Simulation summary

formula & space group & case & theory & remark & result & experiment \\
\hline
Br$_2$CaH$_2$K$_2$ & P4/mmm & - & HSE03 & - & theoretical minimum direct band gap 4.519 eV & - \\
marcasite-type ruthenium diphosphide & - & - & PBEsol & - & atomic volume 14.3 Å³ per atom & volume = 14.42 Å³/atom (diffraction) \\
BaGeHf & P4/nmm & - & LDA & - & average DOS within approximately ±0.2 eV of the Fermi level 1.282 states/eV per atom & - \\
rock-salt ZrN & Fm-3m & - & PBE & - & elastic stiffness constant C$_{44}$ 117.3 GPa & C44 = 138 GPa (rock salt) \\
CoRhRu$_2$ & Pmm2 & +2% biaxial strain parallel to (001) & PBEsol & - & longest Co bond length in the first coordination shell 2.719 Å; lattice strain Δd/d$_0$ of the (001) planes -1.317 % & - \\
C$_2$Hf$_3$N$_3$Zr$_2$ & R3m & +1.6% biaxial strain parallel to (0001) & PET-OMAD-S (machine-learned potential) & - & E$_{strain}$ 7.943 meV per atom; mean biaxial stress (tension positive) 6.574 GPa & - \\
NaLiBi2O6 & R3 & - & PBE & - & bulk modulus 86 GPa & - \\
BiSbI6 & - & sheet, +2% uniaxial strain along a shortest lattice vector & LDA & - & E$_{vac}$ − E$_{VBM}$ 6.18 eV & - \\
molysite (FeCl3) & R-3 & - & rVV10 & - & highest spin moment of any atom 3.687 Bohr magnetons & ordered moment = 4.3 μB (for Fe, at 4.2 K, by neutron diffraction) \\
Br$_3$CuNa$_2$ & P-3m1 & - & r2SCAN+D3(BJ) & doubtful: it includes the strain energy of another functional's geometry & formation enthalpy -1.39 eV per atom & - \\
AlAsNb$_6$ & Pm-3 & - & PET-MAD-S 1.6 (machine-learned potential) & - & bulk modulus 136 GPa & - \\
cotunnite-type magnesium hydride & - & - & GW (G0W0@PBE) & - & theoretical VBM–CBM gap 3.38 eV & - \\
GaN$_5$Sc$_4$ & R-3m & using the Sc$_4$InN$_5$ cell parameters & PBEsol & - & theoretical minimum direct band gap 1.300 eV & - \\
BaO$_9$Sn$_3$Sr$_2$ & P4/mmm & -0.8% biaxial strain parallel to (001) & PET-OMAD-S+D3(BJ) (machine-learned potential) & - & atomic volume 13.2 Å³ per atom & - \\
F$_3$NaNi & Pm-3m & using the NiHgF$_3$ cell parameters & PBEsol & doubtful & total magnetic moment per atom 0.00 Bohr magnetons per atom & unstrained F3NaNi (phase not stated): saturation moment per atom = 0.0118 μB (in a saturating field, 77 K, weak ferromagnetic moment of canted antiferromagnet) \\
MoN$_2$W & P-6m2 & P-6m2-type order, 25% pairs of dissimilar atoms & PBEsol & - & theoretical VBM–CBM gap 0.00 eV & - \\